r²SCAN run on Sc6Ta3C8Br [P-3m1] finished: calculated bandgap = 0.00 eV
r²SCAN run on K2W4O13 [P-3] finished: bulk elastic modulus = 93 GPa
r²SCAN run on LiPrCo26Ni14Al4B12 [R3m] finished: formation energy from the elements = -0.24 eV per atom
r²SCAN run on Sr2MnCu2N [Cmmm] finished: V/N = 19.9 Å^3/atom
r2SCAN+rVV10 run on KTl4In5Se10 [I4/mcm], (101) surface finished: surface formation energy = 0.40 J m-2
r2SCAN+rVV10 run on KBa3Hf3O8F3 [P4/nmm], spin polarization neglected finished: calculated direct gap E_g^dir = 4.43 eV
HSE06 run on Mn3Sc2O6 [C2/m] finished: calculated bandgap = 3.50 eV
HSE06 run on Pb15Zr16O45(TeO3) [C2] finished: V/N = 14.5 Å^3/atom
r²SCAN run on NiRh3 [Pm-3m] finished: bulk elastic modulus = 254 GPa
r²SCAN run on TiTa3Si2 [P21/m], (10-1) surface finished: workfunction = 4.34 eV
r²SCAN run on LiMgSiS [R-3m] finished: formation energy from the elements = -0.86 eV per atom
r²SCAN run on Sc2GeN [P63/mmc] finished: formation energy from the elements = -1.44 eV per atom
r²SCAN run on (111)-oriented CrIr3 surface [Pm-3m] (remark: on (111), with the saddle 0.08 eV below the gas) finished: E_a(H2O(g) dissociative adsorption, r2SCAN) = 0.00 eV
r²SCAN run on La4Ti3O12 [P21/c] finished: V/N = 13.2 Å^3/atom; vs experiment: La4Ti3O12 (R-3): volume 12.33 Å³/atom (diffraction)
r2SCAN+rVV10 run on In2O3 [Pbcn] finished: formation energy from the elements = -1.88 eV per atom; vs experiment: In2O3 (Ia-3): formation enthalpy -930.9 kJ/mol (298 K)
r2SCAN+rVV10 run on (01-18)-oriented Th3PaC4 surface [R-3m] finished: surface formation energy = 1.21 J m-2